Formula  Space group  Case  Theory  Remark  Highest phonon wavenumber at q = 0 (without LO–TO splitting) [1/cm]  expt.
rhombohedral LaSr4  R-3m, rhombohedral  -  AM05  without LO-TO splitting  110  -
orthorhombic TaRu5  Cmmm, orthorhombic  -  r2SCAN  without LO-TO splitting  242  -
AlSb  F-43m  +2% uniaxial strain along [110]  PET-MAD-S 1.6 (machine-learned potential)  without LO-TO splitting  306  unstrained AlSb (F-43m): highest zone-centre phonon = 319 cm⁻¹ (infrared reststrahlen reflectivity)
trigonal Hf3C2F  P-3m1, trigonal  -  r2SCAN  without LO-TO splitting  626  -
orthorhombic MoPd  Pmma, orthorhombic  -  r2SCAN  without LO-TO splitting  217  -
Cs3H2F  P-3m1  -  PBEsol  without LO-TO splitting  725  -
orthorhombic ordered SrSe0.8Te0.2  Immm, orthorhombic  -  PBEsol  without LO-TO splitting  174  -
ScLa2Zn3  P4/mmm  -  PBEsol  without LO-TO splitting  194  -
tetragonal IrPdGe4  P4/mmm, tetragonal  -  r2SCAN  without LO-TO splitting  217  -
orthorhombic ScZnRhO4  Imma, orthorhombic  (100) biaxial strain, ε∥ = +1.5%, ε⊥ = 0  r2SCAN  without LO-TO splitting  624  -
tetragonal BeAg2TiS4  I-42m, tetragonal  -  r2SCAN  without LO-TO splitting  475  -
TiCu3  Pm-3m  on the lattice of TiPd3  r2SCAN  without LO-TO splitting  191  -
CdHgZnS3  Cm  -  PBEsol  without LO-TO splitting  313  -
orthorhombic Nb11Cu  Immm, orthorhombic  -  r2SCAN  without LO-TO splitting  232  -
tetragonal ordered Ge0.625Si0.375  P-4m2, tetragonal  -  r2SCAN  without LO-TO splitting  475  -
tetragonal SrTiPt2In  I-4m2, tetragonal  -  r2SCAN  without LO-TO splitting  209  -